First-principles data

We ran EAM (force field) on MoW6Al (space group P4/mmm, No. 123) and found that its atomic volume is 16.2 A^3/atom.
We ran PET-OMAD-S (machine-learned potential) on Na5AgAs2S8 (space group Pm) (-1.5% uniaxial strain along [010]) and found that its atomic volume is 25.3 A^3/atom.
When MoMn2B4 (space group Immm, No. 71) is calculated with PBEsol, the atomic volume is 8.3 A^3/atom.
In experiments on unstrained NiWO4 (P2/c), the volume is 10.65 Å³/atom (diffraction). We ran SevenNet-0 (machine-learned potential) on wolframite NiWO4 (ε_biax = -1% in the (010) plane) and found that its atomic volume is 11.1 A^3/atom.